Calculations on Li2BeZnSb2 [P-4m2] with SOGGA yield an energy of formation of -0.2 eV per atom. Calculations on Ga₂Sr₃Se₆ [I4/mmm, tetragonal] with HISS yield a theoretical band gap of 0.0 eV. Calculations on gamma′-AlNi₃ (uniaxial strain ε = +2% along [001]) with HSE06 yield a density of states within about 0.2 eV of the Fermi level of 0.223 states/eV per atom, a spin polarisation near the Fermi level of 19.15 %, a largest spin moment on one atom of 0.535 μB, an energy relative to the unstrained cell of 1.674 meV/atom and a uniaxial stress, positive in tension of 2.567 GPa. In the lab, unstrained AlNi3 (cubic Cu3Au type (L1_2), Pm-3m) shows an ordered moment of 0.075 μB (for Ni, magnetisation). Calculations on AuRbCsF₆ [Cm, monoclinic] (under biaxial strain of +2% in the (010) plane) with PET-MAD-S 1.6 (machine-learned potential) yield a volume of 18 Å³ per atom. Calculations on SeTe2 [P1] with HSE06+D3 yield a longest distance from Se to its first shell of neighbours of 2.593 Å. Calculations on SnBeBaO₄ [Cm, monoclinic] with r²SCAN+D3(BJ)-ATM (remark: doubtful: it includes the strain energy of another functional's geometry) yield an energy of formation of -2.4 eV per atom. Calculations on GaB3PAs3 [Cm] with HSE06 yield an energy of formation of -0.1 eV per atom. With ωB97X, we obtain for ordered In₀.₅Al₀.₅P [P-4m2, tetragonal] a theoretical smallest direct gap of 6.896 eV. In experiments on In0.5Al0.5P (alloy, F-43m), the smallest direct gap is 2.69 eV (film, 5 K).